| crystal | symmetry | case | functional | remark | result | observed |
|---|---|---|---|---|---|---|
| Ta2NbC3 | I4/mmm, No. 139 | - | DFT-PBE | - | volume 11 Å3/atom | - |
| CsNC | Amm2, No. 38 | neutral C on the N site, 36-atom cell | DFT-PBEsol | - | total spin magnetic moment of the cell 1 μB; maximum atom-resolved spin moment 0.155 μB | - |
| WMo3S5Se3 | Pm, No. 6 | - | HSE06@PBE | - | calculated largest energy gap near the Fermi level 1.229 eV; calculated gap between the highest occupied and lowest unoccupied levels 1.229 eV | - |
| MgZnO2 | P3m1 | Sb substituting for Mg, under -1% of biaxial strain in the (0001) plane, 25% Sb | DFT-r2SCAN | - | calculated largest energy gap near the Fermi level 2.507 eV; calculated gap between the highest occupied and lowest unoccupied levels 0.000 eV | Mg0.5Zn0.5O (alloy): band gap = 4.5 eV (film, metastable solid solution) |
| Mo2SSe3 | P3m1 | neutral Mo vacancy (next to 3 S and 3 Se), 24-atom cell | DFT-PBEsol | - | total spin magnetic moment of the cell 0.000 μB; maximum atom-resolved spin moment 0.000 μB | - |
| (111) Ni surface | - | 10.0 Å film | DFT-PBEsol | - | vacuum work function 5.2 eV | work function = 5.3 eV ((111) face) |
| tetragonal FeTe | P4/nmm | sheet, 2 layers | PBE+D3(BJ) | - | average DOS within approximately ±0.2 eV of the Fermi level 0.599 states/eV per atom; spin polarisation in the vicinity of the Fermi level 13.24 %; maximum atom-resolved spin moment 2.058 μB | - |
| HfTiO4 | I41md, No. 109 | - | PBE0 | doubtful: it includes the strain energy of another functional's geometry | energy relative to the composition-weighted average of TiO2 and HfO2 in their P42/mnm forms 21.32 meV atom⁻¹ | - |
| HfZrS3Te | Cm, No. 8 | ultrathin sheet, 5 layers | r2SCAN+D3(BJ) | - | mean nearest-neighbor separation 2.599 Å; thickness d from the bottommost to the topmost atom 28.47 Å; mean interlayer distance 6.287 Å | - |
| HfPtSi | Pnma | - | DFT-PBE | - | volume 16 Å3/atom | volume = 15.91 Å³/atom (diffraction) |
| TiNbRu2 | Fm-3m, No. 225 | Mo-for-Ti substitution, 25% Mo | rSCAN | doubtful | average DOS within approximately ±0.4 eV of the Fermi level 0.998 states/eV per atom | - |
| GaAlN2 | Pmc21, No. 26 | neutral Ga vacancy, 32-atom cell | PW91 | - | total spin magnetic moment of the cell 3 μB; maximum atom-resolved spin moment 0.229 μB | - |
| ScInN2 | P-1, No. 2 | neutral Sc vacancy (site 2 of 2), 24-atom cell | LAK | - | total spin magnetic moment of the cell 2.959 μB; maximum atom-resolved spin moment 0.304 μB | - |
| Mo2S2SeTe | P3m1, No. 156 | neutral Mo on the Te site, 24-atom cell, from the pure elements | DFT-PBEsol | doubtful: it includes the strain energy of another functional's geometry | defect formation enthalpy ΔHf 4.3 eV | - |
| (010) ZrP2 surface | Pnma, No. 62 | 7.0 Å film | DFT-PBE | doubtful: it includes the strain energy of another functional's geometry | surface energy γ 1.4 J/m² | - |
| FeCo2O4 | Imma, No. 74 | Mn-for-Co substitution (4-fold site), 12.5% Mn | DFT-PBEsol | - | average DOS within approximately ±0.4 eV of the Fermi level 0.654 states/eV per atom; spin polarisation in the vicinity of the Fermi level -74.38 %; total spin magnetic moment of the cell 18 μB; maximum atom-resolved spin moment 3.529 μB | - |
| Be2SiGeAs4 | I-4 | neutral As vacancy, 32-atom cell | DFT-PBEsol | doubtful: the moment doesn't fit the electron count, so bands are partly filled on this k-mesh | calculated largest energy gap near the Fermi level 0.238 eV; calculated gap between the highest occupied and lowest unoccupied levels 0.000 eV | - |
| Al2NP | R-3m | (11-20) surface, 6.3 Å film | PET-OMat-S (machine-learned potential) | - | surface energy γ 0.3 J/m² | - |
| CdI2-type HfSe2 | - | ultrathin sheet, 2 layers | rSCAN | - | ionisation energy 5.8 eV | - |
| (11-20) GaAl4P5 surface | R3m, No. 160 | 3.9 Å film | DFT-PBE | - | surface energy γ 0.7 J/m² | - |
| (100) CdZn2Te3 surface | I-4m2, No. 119 | 11.0 Å film | HSE06@PBE | - | calculated direct band gap 2.304 eV | - |
| NbP | I41md, No. 109 | - | optB88-vdW | doubtful: it includes the strain energy of another functional's geometry | formation energy -0.9 eV atom⁻¹ | - |
| In3Al2GaN6 | Cm | neutral Al vacancy, 36-atom cell, from the pure elements | DFT-r2SCAN | doubtful: it includes the strain energy of another functional's geometry | defect formation enthalpy ΔHf 8.9 eV | - |
| Sc2TaNbRu4Si4 | Pm, No. 6 | - | PET-OMat-S (machine-learned potential) | - | bulk modulus B 190 GPa | - |
| MnAl12 | Im-3 | (001) surface, 7.4 Å film | WC | - | average DOS within approximately ±0.2 eV of the Fermi level 0.421 states/eV per atom | - |
| GeSi4C4Sn | Cm, No. 8 | neutral Ge on the C site (site 3 of 4), 30-atom cell, from the pure elements | DFT-PBEsol | - | defect formation enthalpy ΔHf 3.5 eV | - |
| LaRhSn | P-62m, No. 189 | - | DFT-PBEsol | - | average DOS within approximately ±0.4 eV of the Fermi level 0.604 states/eV per atom | - |
| (10-10) Ti3CN2 surface | P-3m1, No. 164 | 5.2 Å film | DFT-PBE | - | vacuum work function 3.7 eV | - |
| (100) SnSi3 surface | P2/m, No. 10 | 11.4 Å film, hydrogen-capped | HSE06@PBE | - | calculated bandgap energy 1.2 eV | - |
| LiAuSn2 | P-3m1, No. 164 | Cd-for-Li substitution, 1 in 9 | LAK | doubtful: it includes the strain energy of another functional's geometry | energy of substitution 0.7 eV | - |
| Ga2AlAsSb2 | P3m1, No. 156 | neutral Sb vacancy (next to 3 Al and 1 Ga), 24-atom cell, from the pure elements | revPBE | doubtful: it includes the strain energy of another functional's geometry | defect formation enthalpy ΔHf 2.6 eV | - |
| ZrPCl | P3m1, No. 156 | O-for-Cl substitution, under +2.4% of biaxial strain in the (0001) plane, 1 in 9 | DFT-r2SCAN | - | maximum atom-resolved spin moment 0.103 μB | - |